DFT results

[DFT-PBEsol] Cu2O (Pn-3m), (111) surface, 7.3 Å film: surface energy per unit area = 0.9 J/m2
[DFT-r2SCAN] trigonal Ti3CN2 (P-3m1), neutral vacant Ti site (next to 3 C and 3 N), 24-atom cell, from the pure elements (remark: doubtful: it includes the strain energy of another functional's geometry): energy of formation = 5.3 eV
[DFT-r2SCAN] rutile TiO2 (P42/mnm), (110) surface, 16.2 Å film: theoretical energy band gap = 2.0 eV; vs experiment: bulk TiO2 (rutile, P42/mnm): band gap 3.03 eV (bulk)
[DFT-PBEsol] ruthenium, (111)-cut slab, about 11 Å thick, with Co for the outermost Ru: mean nearest-neighbor separation = 2.542 Å, thickness excluding van der Waals radii = 8.315 Å, nearest-neighbour distance from a substitution site to the rest of the slab = 2.512 Å
[RPBE+D3] orthorhombic ordered Mg0.75Zn0.25F2 (Pmmm), neutral vacant Mg site (site 3 of 3), 36-atom cell, from the pure elements (remark: doubtful: it includes the strain energy of another functional's geometry): energy of formation = 12.1 eV
[DFT-PBE] trigonal ordered Ge0.25Si0.75 (P3m1), Ga-on-Si substitution (next to 1 Ge and 3 Si), 1 in 27 (remark: doubtful: it includes the strain energy of another functional's geometry): substitutional energy = 0.4 eV
[DFT-PBE] tetragonal MgZn2S2Se (100) (I-4m2), 8.0 Å film: ionization energy = 6.0 eV
[revPBE] orthorhombic PtPdSi2 (Pmc21): density of states within about 0.2 eV of the Fermi energy = 0.247 states/eV per atom
[DFT (LDA)] bridgmanite (magnesium metasilicate), neutral vacant Mg site, 40-atom cell: mean outward relaxation of the nearest neighbours around the defect = 0.071 Å, maximum atomic displacement in the host lattice = 0.123 Å
[r2SCAN+D3(BJ)] hexagonal indium monotelluride (P63/mmc): cell volume per atom = 36 Å3/atom; vs experiment: InTe (Fm-3m): volume 29.22 Å³/atom (diffraction)
[DFT-HSE06] zinc blende Si0.5Ge0.5: theoretical energy band gap = 1.1 eV; vs experiment: Si0.5Ge0.5 (alloy, amorphous): optical gap 1.43 eV (film, hydrogenated a-Si,Ge:H, about 50 at.% Ge, magnetron sputtered, Tauc plot)
[DFT-PBE] tetragonal ordered ZrGe0.5Si0.5S (P-4m2), neutral vacant Zr site, 24-atom cell (remark: doubtful): M_tot per cell = 0.221 μB, largest on-site spin moment = 0.012 μB
[DFT-PBE] SrMg2Bi2 (P-3m1), (11-20) surface, 9.7 Å film: mean nearest-neighbor separation = 3.014 Å, film thickness (nucleus to nucleus) = 7.670 Å, shortest interatomic distance d_min = 2.906 Å
[r2SCAN+D3(BJ)] Sb2Se3 (Pnma), sheet, 2 layers: theoretical energy band gap = 0.9 eV; vs experiment: bulk Sb2Se3 (orthorhombic, Pnma): band gap 1.2 eV (0 K, approximate)
[MACE-MPA-0 (machine-learned potential)] orthorhombic SrBiO2I (100) (Cmcm), 8.8 Å film: surface energy per unit area = 0.9 J/m2
[r2SCAN+D3(BJ)] orthorhombic diindium pentatelluride (Cmc21): theoretical minimum direct band gap = 1.171 eV
[DFT-PBEsol] triclinic ordered CdSe0.875Te0.125 (P1), neutral vacant Cd site (site 3 of 8), 32-atom cell, from the pure elements (remark: doubtful: it includes the strain energy of another functional's geometry): energy of formation = 3.4 eV
[DFT-PBEsol] Sn2GeSe6, neutral vacant Sn site in a sheet, 27-atom cell (remark: doubtful): electron affinity = 5.0 eV
[PBE+D3(BJ)] GaSe (P-6m2), Ge substituting for Ga (site 1 of 2), 6.25% Ge: lattice parameter along the a axis = 3.786 Å, lattice parameter c = 15.88 Å, mean dopant–neighbour distance over the 4 closest atoms = 2.547 Å, volume change per atom = 0.792 %
[DFT-PBEsol] monoclinic CdSe2O5 (001) (C2/c), 13.1 Å film: mean nearest-neighbor separation = 1.771 Å, film thickness (nucleus to nucleus) = 12.09 Å, shortest interatomic distance d_min = 1.672 Å
[PET-MAD-S 1.6 (machine-learned potential)] beta-silicon nitride (0001), 7.3 Å film: surface energy per unit area = 3.0 J/m2; vs experiment: Si3N4 (phase not stated): mean surface energy 1.8 J/m² (clean powder)
[rSCAN] monoclinic HfSnS4 (P2/m), isolated sheet, 2 layers: electron affinity = 6.4 eV
[DFT-PBE] hexagonal ordered Sn0.5Si0.5C (11-20) (P63mc), 8.4 Å film: mean nearest-neighbor separation = 1.921 Å, film thickness (nucleus to nucleus) = 6.943 Å, shortest interatomic distance d_min = 1.787 Å
[rev-vdW-DF2] HfSi3O8 (Immm) (remark: doubtful: it includes the strain energy of another functional's geometry): ΔEf = -2.9 eV/atom
[DFT (LDA)] monoclinic Ba2SrSi6 (C2/m) (remark: doubtful: it includes the strain energy of another functional's geometry): ΔEf = -0.5 eV/atom
[DFT-PBE] monoclinic FeCo2Ni2 (100) (C2/m), 14.2 Å film: density of states within about 0.2 eV of the Fermi energy = 1.122 states/eV per atom, spin polarisation of the electronic states near the Fermi level = -72.06 %, largest on-site spin moment = 2.741 μB
[DFT-PBEsol] rutile VO2 (P42/mnm), (100) surface, 9.1 Å film: mean nearest-neighbor separation = 1.827 Å, film thickness (nucleus to nucleus) = 8.760 Å, shortest interatomic distance d_min = 1.746 Å
[DFT-HSE06] monoclinic In2AlPAs2 (010) (Cm), 8.3 Å film: ionization energy = 5.6 eV
[DFT (LDA)] theta-alumina (100), 22.9 Å film: ionization energy = 7.1 eV
[DFT-PBEsol] rock salt lithium fluoride, Se-on-F substitution, 1 in 16: M_tot per cell = 0.999 μB, largest on-site spin moment = 0.486 μB
[DFT-PBEsol] monoclinic ZrSn2PtSe8 (P2/m) (remark: doubtful: it includes the strain energy of another functional's geometry): ΔEf = -0.6 eV/atom
[DFT (LDA)] ZrTiO4 (I41/a), (001) surface, 10.4 Å film: ionization energy = 7.4 eV